Calculated properties

Within r²SCAN, CuRhNd2 (P21/m, No. 11) is found to have a cell volume per atom of 23 Å³/atom.
Within r²SCAN, cubic ZrMgF6 is found to have a cell volume per atom of 16 Å³/atom.
Within r²SCAN+rVV10, Ti2Se3S3 (Pm, No. 6) is found to have a cell volume per atom of 20 Å³/atom.
Within r²SCAN, SnTi3O (Pm-3m, No. 221) is found to have a cell volume per atom of 15 Å³/atom.
ZnRh2W (Fm-3m, No. 225) was studied in r²SCAN, where its cell volume per atom equals 14 Å³/atom.
Within r²SCAN, MgZn4Se5 (P3m1) is found to have a cell volume per atom of 23 Å³/atom.
Within r²SCAN, wurtzite AlN is found to have a cell volume per atom of 10 Å³/atom. In experiments on it, the volume is 10.43 Å³/atom (diffraction).
AlZn2CuS4 (I-4, No. 82) was studied in r²SCAN, where its cell volume per atom equals 19 Å³/atom.
Zn2Ge2AsP3 (C2) was studied in r²SCAN+rVV10, where its cell volume per atom equals 20 Å³/atom.
Within r²SCAN, In2Y6C (Fm-3m, No. 225) is found to have a cell volume per atom of 26 Å³/atom.
BiPd7As2 (I4/mmm, No. 139) was studied in r²SCAN, where its cell volume per atom equals 17 Å³/atom.
Within r²SCAN, Al3RuNb2 (P63/mmc, No. 194) is found to have a cell volume per atom of 15 Å³/atom.
RuNiZr2 (Fm-3m, No. 225) was studied in r²SCAN, where its cell volume per atom equals 17 Å³/atom.
Within HSE, BaSrNBr (R-3m) is found to have a cell volume per atom of 27 Å³/atom.
Within r²SCAN, CrSr3N3 (P63/m, No. 176) is found to have a cell volume per atom of 20 Å³/atom.
Within r²SCAN, AlNb3O9 (Pmc21) is found to have a cell volume per atom of 12 Å³/atom.
Within r²SCAN+rVV10, Mg2BaSb2 (P-3m1, No. 164) is found to have a cell volume per atom of 32 Å³/atom. In the lab, Mg2BaSb2 (P-3m1) shows a volume of 31.92 Å³/atom (diffraction).
HfSc2N3 (Immm, No. 71) was studied in GGA-PBEsol, where its cell volume per atom equals 11 Å³/atom.
Within r²SCAN+U, Mn3As2O8 (P21/c, No. 14) is found to have a cell volume per atom of 13 Å³/atom. Experimentally, Mn3As2O8 (P21/c) has a volume of 13.01 Å³/atom (293 K, diffraction).
Within r²SCAN, Bi2O2Se (I4/mmm, No. 139) is found to have a cell volume per atom of 19 Å³/atom. Measurements on Bi2O2Se (I4/mmm) find a volume of 18.49 Å³/atom (diffraction).
SnTi3N (Pm-3m, No. 221) was studied in r²SCAN, where its cell volume per atom equals 15 Å³/atom.
NiNbO4 (I41md) was studied in r²SCAN, where its cell volume per atom equals 11 Å³/atom.
hexagonal TaSi2 was studied in r²SCAN, where its cell volume per atom equals 14 Å³/atom. In experiments on TaSi2 (P6222), the volume is 14.47 Å³/atom (diffraction).
Within r²SCAN+rVV10, Nb3SbTe3 (P63/m, No. 176) is found to have a cell volume per atom of 26 Å³/atom.
Within r²SCAN, Ag2BaSiS4 (I-42m, No. 121) is found to have a cell volume per atom of 23 Å³/atom.
Within r²SCAN+rVV10, CdSbS2Cl (Pnma, No. 62) is found to have a cell volume per atom of 23 Å³/atom. Experiment gives CdSbS2Cl (Pnma) a volume of 23.80 Å³/atom (293 K, diffraction).
brookite TiO2 (Pbca, No. 61) was studied in HSE06+D3, where its cell volume per atom equals 10 Å³/atom. Experiment gives TiO2 (Pbca) a volume of 10.72 Å³/atom (diffraction).
Within r²SCAN, Ga3RhCa3 (C2/m, No. 12) is found to have a cell volume per atom of 23 Å³/atom.
Within r²SCAN+rVV10, BiPd2Ba (Pmmn, No. 59) is found to have a cell volume per atom of 26 Å³/atom.
Within r²SCAN, GeSiS4 (I-4, No. 82) is found to have a cell volume per atom of 23 Å³/atom.
Within r²SCAN, Al12CdMg16 (I-43m, No. 217) is found to have a cell volume per atom of 20 Å³/atom.
Within r²SCAN, ThTlF5 (P21/c, No. 14) is found to have a cell volume per atom of 16 Å³/atom.